Calculated properties

- Ti3B2 (P4/mbm, no. 127), lattice fixed to that of V3B2: r2SCAN calculated band gap Eg 0.00 eV
- Cs2InScS4 (P-3m1, no. 164): LAK V/N 27.2 Å³ per atom
- Ca4MgTe4S (Immm, no. 71): r2SCAN direction-averaged hole mass mh (harmonic mean) 0.624 mₑ, maximum zone-centre vibrational frequency of the computational cell 268.3 1/cm
- NiAg2Si (I4/mmm): r2SCAN E_form 0.24 eV per atom
- Mn3HgS2Te2 (P3m1, no. 156): PET-OMat-S (machine-learned potential) (remark: not the ground state; without LO-TO splitting) ω_max(Γ) 288 1/cm
- W2VSi2C5 (P3m1, no. 156): r2SCAN theoretical density 7.690 g cm⁻³, nearest-neighbor distance averaged over all atoms 1.929 Å, a 3.102 Å, c-axis length 13.86 Å, average nearest-neighbor distance at the 4-coordinate V site 1.941 Å
- WMo2 (P-1, no. 2), -3% biaxial strain parallel to (010): r2SCAN maximum first-shell Mo–neighbour separation r_max 2.803 Å, out-of-plane strain ε⊥ for the (010) orientation 2.860 %
- Sn4Ge2Si3C3 (Cm, no. 8): PBEsol+D3 (remark: doubtful: it includes the strain energy of another functional's geometry) formation energy referenced to the P3m1 phases of Ge2SiC and Sn2SiC 6.971 meV per atom
- Ag2SnSb (R3m, no. 160): MACE-MPA-0 (machine-learned potential) V/N 25.2 Å³ per atom
- geikielite (magnesium titanate) (R-3, no. 148): AM05 V/N 10.2 Å³ per atom [lab value: volume 10.26 Å³/atom (diffraction)]
- WNi4 (R-3m, no. 166): r2SCAN lowest zone-center optical phonon frequency (negative if imaginary) 73.18 1/cm
- Mg2NiAg (Fm-3m, no. 225): HSE06 mean density of states in a window of roughly ±0.2 eV centred on EF 0.325 states/eV per atom, average band velocity magnitude at EF 10.76 10⁵ m/s
- Al2TeSe4 (I4/m, no. 87), -2% uniaxial deformation along [110]: r2SCAN c-axis length 6.390 Å, theoretical density 4.452 g cm⁻³, nearest-neighbor distance averaged over all atoms 2.473 Å, shortest Te–neighbor distance in the first coordination shell 2.835 Å, maximum first-shell Te–neighbour separation r_max 2.838 Å, average lateral strain 0.216 %
- NbNi2Si2 (P4/mbm, no. 127): r2SCAN electrical resistivity at 300 K 34.8 μΩ·cm
- Ti2GaN (R-3m): AM05 V/N 12.7 Å³ per atom
- Cu2SiTe3 (Imm2, no. 44): r2SCAN E_form -0.11 eV per atom
- Nb2TaMo (C2/m, no. 12), lattice fixed to that of Nb2WMo: r2SCAN electron-phonon coupling constant λ 0.925, conduction-electron mean free path at 300 K 4.633 nm
- IrSi2 (I4/mcm): r2SCAN mean density of states in a window of roughly ±0.2 eV centred on EF 0.271 states/eV per atom
- K5NaO2Po (P4/mmm, no. 123): r²SCAN+D3(BJ)-ATM (remark: doubtful) direction-averaged hole mass mh (harmonic mean) 2.695 mₑ
- Fe2BiSbO8 (Immm, no. 71): LDA mean density of states in a window of roughly ±0.4 eV centred on EF 0.427 states/eV per atom, largest atomic spin magnetic moment 3.679 μB
- L12 Pt3Ag, +2% uniaxial deformation along [110]: optB88-vdW V/N 16.2 Å³ per atom [lab value: unstrained Pt3Ag (Pm-3m): volume 14.83 Å³/atom (diffraction)]
- Ga2AlPTe3 (Cm, no. 8): r²SCANh calculated band gap Eg 0.91 eV
- RuWO5 (Amm2): optB88-vdW (remark: doubtful: it includes the strain energy of another functional's geometry) E_form -1.56 eV per atom
- SnSi4C (Cm, no. 8): HSE06 calculated band gap Eg 0.45 eV